First-principles data

crystal; space group; functional; modulus of elasticity in shear [GPa]; elastic modulus (E) [GPa]; measured
monoclinic manganese scandium hafnium nitride MnScHf3N5; Cm, no. 8; r2SCAN; 165; 403; -
monoclinic actinium molybdenum sulfide Ac2Mo3S12; C2/c, no. 15; r2SCAN; 9; 25; -
Li16Zn8Al16Se39; P1; r2SCAN+rVV10; 20; 52; -
Mn5Ge2Si; Cmcm; r2SCAN; 72; 182; -
Mn5Si3-type Zr5Si3; P63/mcm, no. 193; r2SCAN; 88; 217; Young's modulus = 220 GPa
cubic zinc beryllium sulfide Zn3BeS4; P-43m, no. 215; r2SCAN+rVV10; 41; 107; -
triclinic PtKCsTe2Se; P-1, no. 2; r2SCAN+rVV10; 7; 18; -
orthorhombic chromium carbide Cr3C2; Fddd, no. 70; r2SCAN; 128; 303; "Cr3C2 (Pnma): shear modulus = 182 GPa (polycrystal, ultrasonic interferometry); Cr3C2 (orthorhombic, Pnma): Young's modulus = 373 GPa (ceramic)"